Compound	Space group	System	Method	Remark	Magnetization M [Bohr magnetons per atom]	observed
ZrMnPt	P4/nmm	-	MS1	not the ground state	1.52	-
Sc<sub>2</sub>CoPd	#123	-	PBEsol	-	0.13	-
FeBe<sub>3</sub>	#123	ε_[110] = +1.6%, uniaxial	r2SCAN	not the ground state	0.00	-
ilmenite NiTiO3	R-3	-0.5% uniaxial strain along [0001]	PBEsol	not the ground state	0.40	unstrained NiTiO3 (R-3): saturation moment per atom 0.446 μB (in a saturating field, 1.5 K, pulsed-field magnetisation)
NaCeS<sub>2</sub>	#166	in the NaCeSe<sub>2</sub> lattice	PBEsol	-	0.25	-
CrRh<sub>4</sub>	#87	-	r2SCAN+SOC	-	0.35	-
Nb10FeRe	I4/mmm	-	PBEsol+SOC	-	0.04	-
Mn<sub>3</sub>Mo	#71	biaxial ε<sub>∥</sub> = -1.6%, (001) plane	WC	-	0.82	-